Computed values

Q: What does PBE give for C14 NbMn₂?
A: The formation energy per atom is -0.15 eV per atom.
Measurements on it find a formation enthalpy of -45.2 kJ/mol (at 298 K, by drop calorimetry).